DFT results

At the r2SCAN level, Pb5C2Ge2Sn (R3m) shows an average volume per atom of 25.7 Å^3/atom.
According to PBE, SnSi4Ge5 (Cm) has an average volume per atom of 23.3 Å^3/atom.
According to rigid-ion Morse (force field), Sn2GeSiO8 (Cmmm) has an average volume per atom of 10.4 Å^3/atom.
At the LDA level, β-InSe (P6_3/mmc) shows an average volume per atom of 28.4 Å^3/atom.
According to PBE+D3(BJ), ordered AlSe0.75S0.25 (P3m1) (remark: doubtful) has an average volume per atom of 23.7 Å^3/atom.
At the PBEsol level, MnFe2PdNi12 (R-3m) shows an average volume per atom of 10.9 Å^3/atom.
At the PBEsol level, ordered Sc0.5In0.5N (P4/mmm) shows an average volume per atom of 11.9 Å^3/atom.
At the LDA level, lautite (CuAsS) (+1% biaxial strain in the (010) plane) shows an average volume per atom of 18.7 Å^3/atom. As measured, unstrained CuAsS (Pnma) has a volume of 19.35 Å³/atom (298 K, diffraction).
At the PET-OMat-S (machine-learned potential) level, TiSn3S4Se4 (C2/m) shows an average volume per atom of 25.2 Å^3/atom.
At the PBE level, CuCo7 (P4/mmm) (-0.5% biaxial strain in the (001) plane) shows an average volume per atom of 11.0 Å^3/atom.
At the PBE+D3(BJ) level, BiSb3SeTe5 (Cm) shows an average volume per atom of 31.1 Å^3/atom.
According to PBE, rock-salt PbSe (Fm-3m) has an average volume per atom of 30.0 Å^3/atom. In the lab, it shows a volume of 28.71 Å³/atom (diffraction).
According to MACE-MPA-0 (machine-learned potential), PbSn (P3m1) (remark: doubtful: it relaxed to a cell whose proportions differ from the given one's by over 8%) has an average volume per atom of 34.4 Å^3/atom.
According to PBEsol, hcp Re (P63/mmc) (-0.75% biaxial strain in the (0001) plane) has an average volume per atom of 14.4 Å^3/atom. Experimentally, unstrained Re (P63/mmc) has a volume of 14.71 Å³/atom (diffraction).
At the GFN1-xTB (tight binding) level, ordered Sn0.125Si0.375Ge0.5 (P-4m2) (+0.8% uniaxial strain along [001]) shows an average volume per atom of 24.2 Å^3/atom.
At the LDA level, Mn2OS (R-3m) (spins ferromagnetic) shows an average volume per atom of 11.7 Å^3/atom.